Task: estimate the GGA-PBE result for a S substitutional on Ge (next to 1 Ge and 3 Sn) in SnSi₂Ge₃ in P3m1, trigonal (1 in 12).
Answer: lattice parameter a 4.078 Å, length of lattice vector c 10.22 Å, average bond length at the dopant site (4 nearest neighbors) 2.655 Å and ΔV/V (per-atom volumes) -0.085 %

Task: estimate the GGA-PBE result for the (10-10) surface of YNiAl in P-62m (18.1 Å film).
Answer: specific surface energy 1.48 J m⁻²

Task: estimate the GGA-PBE result for the (11-20) surface of PtAu in P-6m2 (4.2 Å film).
Answer: calculated band gap 0.00 eV
Measurements on bulk Au0.5Pt0.5 (alloy) find a band gap of 0 eV (metallic, no gap).

Q: What does DFT-LDA give for Cu₃Sn (0001) in P6₃/mmc, hexagonal (6.3 Å film)?
A: The calculated band gap is 0.00 eV.
When bulk Cu3Sn (Cmcm) is measured, the band gap is 0 eV (metallic, no gap).

Task: estimate the r²SCAN result for the (110) face of vacancy-ordered double perovskite cesium hexachlorostannate(IV) (11.0 Å film).
Answer: ionisation energy 7.44 eV

Q: What does PBEsol+D3(BJ) give for the (10-10) surface of wurtzite ZnO in P63mc (8.4 Å film)?
A: The electron affinity is 4.55 eV.
Measurements on the (10-10) surface of ZnO (P63mc) find an electron affinity of 4.6 eV (single crystal, (10-10) face, sputtered and annealed, extrapolated to time zero after annealing, ARUPS).

Task: estimate the Stillinger-Weber (force field) result for ordered ZnTe₀.₂₅Se₀.₂₅S₀.₅ in P-42m, tetragonal.
Answer: bulk modulus B0 81 GPa

Task: estimate the GGA-PBEsol result for VSiC₂ in R3m, rhombohedral.
Answer: E_form 0.09 eV per atom

Task: estimate the DFT-LDA result for P substituting for S in TaMoS2Se2 in P-6m2 (1 in 8).
Answer: average DOS within approximately ±0.4 eV of the Fermi level 0.419 states/eV per atom

Q: What does MACE-MPA-0 (machine-learned potential) give for the (100) face of zirconium oxide (ZrO₂) in P4₂/nmc, tetragonal (5.4 Å film)?
A: The specific surface energy is 1.49 J m⁻².
In the lab, ZrO2 (tetragonal, P42/nmc) shows a mean surface energy of 0.9 J/m² (powder, nanostructure, surface enthalpy, nanocrystalline, area from XRD crystallite size, oxide melt solution calorimetry).

Q: What does PET-OMat-S+D3(BJ) (machine-learned potential) give for a P substitutional on Se in MoSeTe in P-6m2, hexagonal (1 in 8)?
A: The energy of substitution is 0.93 eV.

Task: estimate the GGA-PBEsol result for GaAl2P3 in P3m1.
Answer: stiffness matrix element C44 42.28 GPa